crystal & symmetry & functional & remark & theoretical band gap E$_g$ [eV] & measured \\
\hline
Ag$_{32}$OsO$_{16}$N$_{16}$S$_7$ & P1, #1 & r2SCANh & - & 1.4 & - \\
CuLiSi$_2$B$_{12}$ & C2/m, #12 & HSE06 hybrid DFT & - & 2.0 & - \\
ZnGeTeO$_6$ & P312, #149 & HSE06 hybrid DFT & - & 4.1 & - \\
Ag$_2$RaGeS$_4$ & I222, #23 & HSE06 hybrid DFT & - & 1.8 & - \\
copper nitrate & P2$_1$/c, #14 & r2SCAN+U+rVV10 & - & 2.0 & - \\
Bi$_2$Se$_2$S & R$\bar{3}$m, #166 & HSE06 hybrid DFT & without spin-orbit coupling & 0.7 & - \\
PbCu11Zn6AlGe5Se24 & P1 & HSE06 hybrid DFT & - & 0.2 & - \\
copper germanium sulfide & Imm2, #44 & HSE06 hybrid DFT & - & 0.8 & Cu2GeS3 (Cc): band gap = 1.59 eV (exciton photoluminescence) \\